Calculated properties

[Stillinger-Weber (force field)] ordered Cd0.5Zn0.5S0.75Se0.25 (R3m), uniaxial [0001] strain of +1.5%: strain energy = 1.590 meV/atom, uniaxial tensile stress (negative in compression) = 1.461 GPa
[MACE-MPA-0 (machine-learned potential)] indium scandium oxide InScO3 (R-3c): elastic stiffness c44 = 59.89 GPa, Poisson's ratio from the Hill-averaged bulk and shear moduli = 0.344, speed of sound (longitudinal, polycrystalline) = 6.085 km/s, transverse sound velocity vt of the polycrystalline aggregate = 2.967 km/s, elastic-constant Debye temperature TD = 424.8 K
[LAK] A-type neodymium(III) oxide: maximum atom-resolved spin moment = 2.718 μ_B [measured: ordered moment = 1.87 μB (trigonal A-type, ceramic, for Nd, 0.28 K, neutron powder diffraction)]
[PBEsol] ordered Mg0.2Hg0.6Zn0.2Te (Imm2), -0.75% equibiaxial strain in (100): cell volume per atom = 32.7 Å³/atom
[PBEsol] nickel scandium tin oxide NiSc2SnO6 (P-6m2): cell volume per atom = 11.7 Å³/atom
[PBEsol] sodium zinc arsenide NaZnAs (P4/nmm), +2.25% equibiaxial strain in (001): cell volume per atom = 20.6 Å³/atom
[PET-OMat-S (machine-learned potential)] ordered In0.5Ga0.5P0.5Sb0.5 (R3m): elastic stiffness c44 = 24.94 GPa, Poisson's ratio from the Hill-averaged bulk and shear moduli = 0.256, HV (empirical estimate) = 4.414 GPa, speed of sound (longitudinal, polycrystalline) = 4.232 km/s, transverse sound velocity vt of the polycrystalline aggregate = 2.424 km/s, elastic-constant Debye temperature TD = 263.6 K
[GFN1-xTB (tight binding)] zinc-blende silicon carbide, +1.5% equibiaxial strain in (001) (remark: without LO-TO splitting): highest phonon wavenumber at q = 0 (without LO–TO splitting) = 669 cm-1 [measured: unstrained SiC (3C (zinc blende), F-43m): highest zone-centre phonon = 797.5 cm⁻¹ (292 K, FTIR reflectance)]
[PET-OMat-S (machine-learned potential)] intermetallic RuNiAl2 (P4/mmm), -2% equibiaxial strain in (001) (remark: without LO-TO splitting): highest phonon wavenumber at q = 0 (without LO–TO splitting) = 368 cm-1
[PBEsol] magnesium oxide (R-3m), +1.5% equibiaxial strain in (0001): ε⊥ (normal to the (0001) plane) = -0.401 %
[MS2] hafnium iridium nickel silicide HfIr2NiSi4 (Pm): electronic density of states near the Fermi level (within about 0.2 eV) = 0.504 states/eV per atom
[r2SCAN] tetragonal BaTiO3 (P4mm), +3% biaxial strain in the (110) plane, other dimensions held: calculated band gap = 2.20 eV [measured: unstrained BaTiO3 (tetragonal, P4mm): band gap = 3.2 eV (approximate)]
[HSE06] Al3InN4 (P-43m), P-43m order: calculated band gap = 3.77 eV
[LDA] 4H-ZnS (P63mc), +1.6% biaxial strain in the (0001) plane, other dimensions held: calculated band gap = 1.95 eV [measured: unstrained ZnS (4H, P63mc): band gap = 3.85 eV]
[PW91] V4AlC3 MAX phase: electronic density of states near the Fermi level (within about 0.4 eV) = 0.422 states/eV per atom
[PBE] lead cadmium tin telluride Pb2CdSn3Te6 (P4/mmm): formation energy from the elements = -0.32 eV/atom
[PBE] indium aluminum phosphide InAl2P3 (P3m1), P = 2 GPa: lowest zone-centre optic mode frequency (negative when imaginary) = 63.52 cm-1, average high-frequency dielectric constant = 8.826
[rev-vdW-DF2] Ge4SSe3 (Pm): formation energy from the elements = -0.28 eV/atom
[LDA] intermetallic MnFe2Ni9 (P4/mmm): electronic density of states near the Fermi level (within about 0.4 eV) = 0.895 states/eV per atom, degree of spin polarisation around EF = -26.54 %, maximum atom-resolved spin moment = 3.068 μ_B
[PBE] ordered IrNiGe0.5Si0.5 (P-6m2): electronic density of states near the Fermi level (within about 0.2 eV) = 0.515 states/eV per atom
[PBE] yttrium scandium indium nitride YSc2InN4 (Pmm2): cell parameter a = 3.304 Å, unit cell dimension b = 4.677 Å, c lattice constant = 6.596 Å, mass density = 5.695 g/cm³, ⟨dNN⟩ = 2.284 Å
[rev-vdW-DF2] ZnPbO2 (P4mm), -3% uniaxial strain along [100] (remark: doubtful): directional harmonic mean hole mass ⟨1/mh*⟩⁻¹ = 0.730 m₀
[PET-OMAD-S (machine-learned potential)] PbBi2Se4, sheet, +1% uniaxial strain in its plane, at right angles to a shortest lattice vector: strain energy = 0.403 meV/atom, uniaxial membrane stress (negative in compression) = 0.598 N/m
[PBE] half-Heusler ScPtSb: Poisson's ratio from the Hill-averaged bulk and shear moduli = 0.294, speed of sound (longitudinal, polycrystalline) = 4.478 km/s, transverse sound velocity vt of the polycrystalline aggregate = 2.419 km/s, elastic-constant Debye temperature TD = 287.9 K